{"formula": "Bi₂ZnMnO₆", "sg": "#99", "xc": "r²SCAN+U", "remark": "has imaginary modes; without LO-TO splitting", "maximum zone-center phonon frequency (no LO-TO splitting) [cm⁻¹]": 710}
{"formula": "MgNi₄CoO₈", "sg": "#2", "xc": "r²SCAN+U", "remark": "without LO-TO splitting", "maximum zone-center phonon frequency (no LO-TO splitting) [cm⁻¹]": 626}
{"formula": "strontium orthotitanate (Sr₂TiO₄)", "sg": "#14", "xc": "r²SCAN", "remark": "without LO-TO splitting", "maximum zone-center phonon frequency (no LO-TO splitting) [cm⁻¹]": 801, "experimental value": "Sr2TiO4 (I4/mmm): highest zone-centre phonon = 578 cm⁻¹ (powder, Raman)"}
{"formula": "Ba₂ZnS₃", "sg": "#62", "xc": "r²SCAN+rVV10", "remark": "without LO-TO splitting", "maximum zone-center phonon frequency (no LO-TO splitting) [cm⁻¹]": 319}
{"formula": "Sr₂CaSnSe₄", "sg": "#10", "xc": "r²SCAN+rVV10", "remark": "without LO-TO splitting", "maximum zone-center phonon frequency (no LO-TO splitting) [cm⁻¹]": 204}
{"formula": "BaMo(BO₃)₂", "sg": "#2", "xc": "r²SCAN+U", "remark": "without LO-TO splitting", "maximum zone-center phonon frequency (no LO-TO splitting) [cm⁻¹]": 1278}
{"formula": "HfTi2Pt4Sb4", "sg": "I-42m", "xc": "r²SCAN", "remark": "without LO-TO splitting", "maximum zone-center phonon frequency (no LO-TO splitting) [cm⁻¹]": 264}
{"formula": "Na₂CaP₄O₁₂", "sg": "#125", "xc": "r²SCAN", "remark": "without LO-TO splitting", "maximum zone-center phonon frequency (no LO-TO splitting) [cm⁻¹]": 1277}
{"formula": "BaAl₂Se₂S₂", "sg": "#66", "xc": "r²SCAN+rVV10", "remark": "without LO-TO splitting", "maximum zone-center phonon frequency (no LO-TO splitting) [cm⁻¹]": 485}
{"formula": "silver arsenate (Ag₃AsO₄)", "sg": "#218", "xc": "r²SCAN", "remark": "has imaginary modes; without LO-TO splitting", "maximum zone-center phonon frequency (no LO-TO splitting) [cm⁻¹]": 772}
{"formula": "Sr₂CeIrO₆", "sg": "#14", "xc": "r²SCAN", "remark": "without LO-TO splitting", "maximum zone-center phonon frequency (no LO-TO splitting) [cm⁻¹]": 703}
{"formula": "La₂(HPO₃)₃·2H₂O", "sg": "#2", "xc": "r²SCAN", "remark": "without LO-TO splitting", "maximum zone-center phonon frequency (no LO-TO splitting) [cm⁻¹]": 3780}
{"formula": "K₃Al₂As₃", "sg": "#11", "xc": "r²SCAN+rVV10", "remark": "without LO-TO splitting", "maximum zone-center phonon frequency (no LO-TO splitting) [cm⁻¹]": 403}
{"formula": "BaAg₂GeSe₂S₂", "sg": "#5", "xc": "r²SCAN+rVV10", "remark": "has imaginary modes; without LO-TO splitting", "maximum zone-center phonon frequency (no LO-TO splitting) [cm⁻¹]": 383}
{"formula": "ordered CuAlTe₀.₅S₁.₅", "sg": "#5", "xc": "r²SCAN", "remark": "without LO-TO splitting", "maximum zone-center phonon frequency (no LO-TO splitting) [cm⁻¹]": 426}
{"formula": "AgBF4", "sg": "Cmcm", "xc": "r²SCAN", "remark": "has imaginary modes; without LO-TO splitting", "maximum zone-center phonon frequency (no LO-TO splitting) [cm⁻¹]": 1069}